FeCo2Si (Fm-3m, cubic) by vdW-DF2 -> electronic density of states near the Fermi level (within about 0.4 eV) 1.200 states/eV per atom, spin polarization P close to the Fermi level -66.92 %, largest single-site spin moment (m_max) 2.740 Bohr magnetons [lab value: ordered moment 2.6 μB (L2_1 full Heusler, for Fe, 300 K, XMCD at L2)]
ε-Ti2N (P42/mnm), V substituting for Ti, 6.25% V by SCAN+rVV10 -> electronic density of states near the Fermi level (within about 0.4 eV) 0.477 states/eV per atom
LiScI4 (C2/m) by LDA (VWN) -> theoretical bandgap 1.44 eV
PtNiO3 (R-3, rhombohedral), (11-20) surface plane, t_film = 10.3 Å by PBEsol (remark: not the ground state; doubtful) -> work function φ 6.30 eV
MoCoGe4 (Pmc21) by PET-OMat-S (machine-learned potential) -> softest optical mode frequency at q = 0 (negative if unstable) 48.48 cm^-1
NiCu5Pt4Ir4 (P1, triclinic) by HISS -> electronic density of states near the Fermi level (within about 0.4 eV) 0.565 states/eV per atom
ramsdellite TiO2 (Pnma, orthorhombic), titanium-site lutetium (Lu_Ti), 1 out of 8 by PBEsol+SOC -> total magnetization of the cell 0.998 Bohr magnetons, largest single-site spin moment (m_max) 0.562 Bohr magnetons, maximum on-site orbital magnetic moment (absolute value) 0.005 Bohr magnetons
Fe5As (Cmmm, orthorhombic), (010) surface plane, t_film = 11.8 Å by PBEsol -> work function φ 5.14 eV
kesterite ZnCu2GeTe4, zinc-site hafnium (Hf_Zn), 1 out of 4 by HSE06 -> theoretical largest energy gap near the Fermi level 0.341 eV, theoretical E_LUMO − E_HOMO 0.000 eV
InBa4O (I4_1/a, tetragonal) by mBEEF -> electronic density of states near the Fermi level (within about 0.4 eV) 0.882 states/eV per atom
Pd5Au (Cmmm), (100) surface, 7.8 Å film by HSE06 (remark: doubtful: it includes the strain energy of another functional's geometry) -> surface energy per unit area 1.44 J/m²
Al4Ru5Nb (P4/mmm, tetragonal), (110) surface plane, t_film = 4.3 Å by HSE06 -> theoretical bandgap 0.00 eV
α-cristobalite GeO2 (P4_12_12, tetragonal), germanium-site platinum (Pt_Ge), 1 out of 8 by DD-RSH-CAM -> theoretical E_LUMO − E_HOMO 4.699 eV, total magnetization of the cell 2 Bohr magnetons, largest single-site spin moment (m_max) 0.900 Bohr magnetons
Mg2YNi (Cmcm), (010) surface, 9.9 Å film by SevenNet-l3i5 (machine-learned potential) -> surface energy per unit area 0.57 J/m²
In3CuRh2La3 (P-62m, hexagonal), (10-10) surface plane, t_film = 6.5 Å by PET-OMAD-S (machine-learned potential) -> surface energy per unit area 1.03 J/m²
Rh6Hf2C (Fm-3m, cubic), (111) surface plane, t_film = 4.6 Å by HSE06 -> theoretical bandgap 0.00 eV
PtCo2RuSi2 (P4mm, tetragonal) by TASK -> magnetic moment 0.34 μB per atom
Sr2PdAuIn4 (Amm2), (010) surface, 11.4 Å film by PBEsol -> work function φ 3.62 eV
InAgMg2S4 (Cm, monoclinic), (010) surface plane, t_film = 4.1 Å by r2SCAN -> VBM depth below vacuum 6.18 eV
Ru6Hf2C (Fm-3m, cubic) by HISS -> electronic density of states near the Fermi level (within about 0.2 eV) 0.480 states/eV per atom
PtIr9W2 (P4/mmm, tetragonal), neutral tungsten monovacancy (V_W), 48 atoms per supercell, pure elements as reference by PBEsol -> formation energy E_f 3.36 eV
Ga6In2N7As (P3m1, trigonal), neutral indium monovacancy (V_In) (site 1 of 2), 48-atom simulation cell by SCAN0 (remark: doubtful: the moment doesn't fit the electron count, so bands are partly filled on this k-mesh) -> total magnetization of the cell 2 Bohr magnetons, largest single-site spin moment (m_max) 0.535 Bohr magnetons
Ag5Zn2Ga4 (C2/m) by SevenNet-l3i5 (machine-learned potential) -> atomic volume 17.6 Å³ per atom
Ba3LaTe4 (Cmmm), K substituting for Ba (site 1 of 2), 1 in 12 by PET-MAD-S 1.6 (machine-learned potential) -> substitution energy E_sub 0.34 eV
BiSn2AgNi3 (Cm, monoclinic), (010) surface plane, t_film = 8.3 Å by LDA -> work function φ 4.64 eV
Ni5PdSe8 (I-4m2, tetragonal), neutral palladium-on-selenium antisite defect (Pd_Se) (next to 4 Ni), 28-atom simulation cell by r2SCAN -> mean outward displacement of first-shell atoms from the defect site 0.129 angstrom, maximum host-atom displacement 0.330 angstrom
NiAgBaF6 (C2, monoclinic) by r2SCAN -> largest single-site spin moment (m_max) 1.356 Bohr magnetons
GeAs2, sheet by HSE06 -> theoretical largest energy gap near the Fermi level 1.902 eV, theoretical E_LUMO − E_HOMO 1.902 eV
Ag2CdSnTe2SSe (P1) by M06-2X -> theoretical bandgap 3.28 eV
AgSr2 (Pnma, orthorhombic), (001) surface plane, t_film = 11.1 Å by r²SCAN+SOC -> work function φ 2.54 eV
ordered In0.75Ga0.25P0.5Sb0.5 (R3m, rhombohedral), (11-20) surface plane, t_film = 10.8 Å by PET-MAD-S 1.6 (machine-learned potential) -> surface energy per unit area 0.53 J/m²
W3Se4STe (P1) by rev-vdW-DF2 -> atomic volume 21.1 Å³ per atom